First-principles data

crystal, symmetry, case, theory, result, observed
Fe2Ni5, C2/c, -, "r²SCAN, with independent particles", film's extinction coefficient k at 248 nm 2.21; film's refractive index n at 248 nm 1.18, -
ZrLa₃O, "Pm-3m, cubic", -, isotropic Eliashberg theory in r²SCAN, "superconducting temperature by isotropic Eliashberg theory in r2SCAN, with any correction for spin-orbit coupling 2.6 K", -
MgPt3Ga3, R-3, (11-20) surface, r2SCAN meta-GGA, surface energy 1.31 J/m2, -
TlCdY, "P-62m, hexagonal", NM calculation, r2SCAN meta-GGA, bulk modulus 67 GPa, -
FeMgP, "P4/nmm, tetragonal", -, r2SCAN meta-GGA, theoretical band gap 0.00 eV, -
FeV, "Fd-3m, cubic", -, r2SCAN meta-GGA, volume 12.9 Å³/atom, FeV (Pm-3m): volume 12.32 Å³/atom (diffraction)
WMg₃N₄, "Pmn2₁, orthorhombic", "temperature: 300, mass of: W, mass: 24.3", "Boltzmann equation in r²SCAN, with W's mass set to 24.3", "share of the lattice thermal conductivity that is tunnelling between modes at 300 K by the Boltzmann equation in r2SCAN, with one element's mass changed 1.00 %; share of the heat-carrying phonons' scattering that is by four-phonon collisions at 300 K by the Boltzmann equation in r2SCAN, with one element's mass changed 3.0 %; free path beyond which half of the heat is carried at 300 K by the Boltzmann equation in r2SCAN, with one element's mass changed 136.8 nm; lattice thermal conductivity along a at 300 K by the Boltzmann equation in r2SCAN, with one element's mass changed 44.37 W/(m K); lattice thermal conductivity along b at 300 K by the Boltzmann equation in r2SCAN, with one element's mass changed 40.05 W/(m K); lattice thermal conductivity along c at 300 K by the Boltzmann equation in r2SCAN, with one element's mass changed 47.23 W/(m K)", -
SnAgCa, "P-6m2, hexagonal", -, DFT (PBEsol), shear modulus 35 GPa; Young's modulus 88 GPa, -
(2 0 1) ZnNi₂Sc₂ surface, "P4/mbm, tetragonal", NM calculation, r2SCAN meta-GGA, work function 3.67 eV, -
Cd4SeS3, R3m, (11-20) surface, r2SCAN meta-GGA, surface energy 0.43 J/m2, -
K5V3F14, P4/mnc, -, r²SCAN+U, bulk modulus 35 GPa, -
MgBi₂O₆, "P4₂/mnm, tetragonal", -, HSE06 hybrid DFT, volume 12.6 Å³/atom, -
CaGeP₂O₈, "C2/c, monoclinic", -, HSE06 hybrid DFT, theoretical least direct gap 6.62 eV; theoretical band gap with spin-orbit coupling 6.41 eV, -
CrGeSbO6, P42nm, -, r²SCAN+U, shear modulus 128 GPa; Young's modulus 324 GPa, -
Bi2O2(SO4), C2/c, -, r2SCAN meta-GGA, volume 13.1 Å³/atom, -
MgLa₂GeO₆, "P2₁/c, monoclinic", -, HSE06 hybrid DFT, theoretical least direct gap 6.09 eV; theoretical band gap with spin-orbit coupling 5.92 eV; density 6.67 g/cm³; energy above competing phases 2 meV/atom, -